Calculated properties

At the DFT (LDA) level, rhombohedral ordered Ga0.5Al0.5P (space group R3m) (-0.75% (11-20) biaxial strain) shows a cell volume per atom of 20 Å³/atom.

At the MACE-MPA-0 (machine-learned potential) level, monoclinic titanium platinum silicide Ti3PtSi4 (space group Pm) (-0.8% (001) biaxial strain) shows a cell volume per atom of 15 Å³/atom.

At the PET-OMat-S (machine-learned potential) level, orthorhombic Y2ScBN4 (space group Pmm2) shows a cell volume per atom of 14 Å³/atom.

According to DFT-PBE, perovskite-type rubidium niobate (space group Amm2) (-1.5% (001) biaxial strain) has a cell volume per atom of 14 Å³/atom. Experimentally, unstrained RbNbO3 (Amm2) has a volume of 13.63 Å³/atom (300 K, diffraction).

According to MACE-MPA-0 (machine-learned potential), monoclinic ordered Ge1.5Si1.5N4 (space group Pm) (-1.2% (100) biaxial strain) has a cell volume per atom of 11 Å³/atom.

At the DFT-PBEsol level, hexagonal AlCu intermetallic (space group P-6m2) shows a cell volume per atom of 13 Å³/atom. When AlCu (C2/m) is measured, the volume is 14.03 Å³/atom (diffraction).

According to DFT-r2SCAN, trigonal tin zinc telluride Sn2ZnTe3 (space group P-3m1) has a cell volume per atom of 29 Å³/atom.

At the DFT-r2SCAN level, orthorhombic Ni3Ag2CuSn2 intermetallic (space group Pmm2) (+3% (001) biaxial strain) shows a cell volume per atom of 15 Å³/atom.

At the GFN1-xTB (tight binding) level, orthorhombic ordered Ga0.5Al0.5Sb0.25As0.75 (space group Amm2) (+1.5% axial strain in the [010] direction) shows a cell volume per atom of 24 Å³/atom.

At the DFT-r2SCAN level, trigonal In2AlAs2Sb (space group P3m1) (-0.8% (0001) biaxial strain) shows a cell volume per atom of 28 Å³/atom.

At the DFT-PBE level, orthorhombic ordered Mg0.5Cd0.5S0.5Se0.5 (space group Pmm2) shows a cell volume per atom of 26 Å³/atom.

At the SevenNet-0 (machine-learned potential) level, monoclinic AgCuPdSn intermetallic (space group Pm) (+1.2% (100) biaxial strain) shows a cell volume per atom of 17 Å³/atom.

According to GFN1-xTB (tight binding), corundum-type gallia (+1.5% (0001) biaxial strain) has a cell volume per atom of 11 Å³/atom. Experiment gives unstrained Ga2O3 (C2/m) a volume of 10.44 Å³/atom (273 K, diffraction).

According to PET-OMAD-S (machine-learned potential), rhombohedral ordered Cd0.2Mg0.8S (space group R3m) has a cell volume per atom of 23 Å³/atom.

At the MACE-MPA-0 (machine-learned potential) level, rhombohedral Co3PdGeSi3 (space group R3) shows a cell volume per atom of 12 Å³/atom.

According to DFT-PBE, 2H-copper indium oxide (space group P6_3/mmc) has a cell volume per atom of 14 Å³/atom. Measurements on CuInO2 (R-3m) find a volume of 13.60 Å³/atom (diffraction).